First-principles data

SrInCdSb2 [P3m1], Sn substituting for Sb (next to 1 Cd and 3 In), 25% Sn | rVV10 | density of states N(E) averaged over approximately E_F ± 0.4 eV: 0.265 states/eV per atom
Mo2S3Te, sheet | DFT-LDA | heat of formation: -0.84 eV atom⁻¹
trigonal CuGaSSe [P3m1, #156] | PET-MAD-S 1.6 (machine-learned potential) (remark: without LO-TO splitting) | ω_max(Γ): 312 cm⁻¹
rhombohedral PbSnSTe [R3m, #160] | DFT (PBEsol) | lattice parameter a: 4.302 angstrom | lattice constant c: 20.98 angstrom
ilmenite-type LiNbO3 [R-3, #148], (0001) slab, 9.4 Å film | DFT (PBEsol) | surface energy γ: 0.28 J/m^2
monoclinic Si3C5 [Cm, #8], two-dimensional (2D) nanosheet, 2 layers | HSE06@PBE | theoretical minimum direct energy gap: 1.565 eV
NbWSe4 [P-6m2], As substituting for Se (next to 3 W), 1 in 16 | r2SCAN meta-GGA | density of states N(E) averaged over approximately E_F ± 0.4 eV: 0.508 states/eV per atom
trigonal ordered In0.5Al0.5P [P3m1, #156], (11-20) slab, 10.0 Å film | r2SCAN meta-GGA | conduction band minimum below the vacuum level: 3.86 eV
trigonal In9Al2GaTe3Se9 [P31m, #157] | PET-MAD-S 1.6+D3(BJ) (machine-learned potential) | mean atomic volume: 29.4 A^3/atom
Cd3ZnS4 [Amm2] | DFT (PBEsol) | mean atomic volume: 23.3 A^3/atom
cubic CrReO4 [P-43m, #215] | DFT (PBEsol) | mean atomic volume: 13.4 A^3/atom; vs experiment: CrReO4 (C2/m): volume 10.23 Å³/atom (diffraction)
cubic SrTiO3 [Pm-3m, #221], La-for-Sr substitution, 1 in 8 | PW91 | theoretical largest energy gap near the Fermi level: 1.989 eV | theoretical energy gap between occupied and unoccupied states: 0.000 eV; vs experiment: undoped SrTiO3 (Pm-3m): band gap 3.2 eV (powder, photoelectrochemical photocurrent spectrum)